Task: estimate the r²SCAN result for a FePt2(001) slab (I4/mmm, No. 139) (5.7 Å slab).
Answer: surface energy γ 1.56 J/m^2

As measured, bulk GdNbO4 (monoclinic fergusonite, C2/c) has a band gap of 4.93 eV (powder, UV-vis diffuse reflectance).
Q: What does HSEsol give for a scheelite gadolinium orthoniobate(001) slab (5.5 Å slab)?
A: The computed energy band gap is 5.71 eV.

Task: estimate the sX-LDA result for a neutral Al vacancy (site 3 of 5) in La2AgAl7 (P-4m2) (40-atom cell).
Answer: density of electronic states g(E) within roughly 0.4 eV on either side of the Fermi level 0.291 states/eV per atom

Q: What does PBEsol give for Au5Cu4Ge (P4/mmm, No. 123)?
A: The lowest ω_opt(Γ) (< 0 if imaginary) is 34.81 cm-1.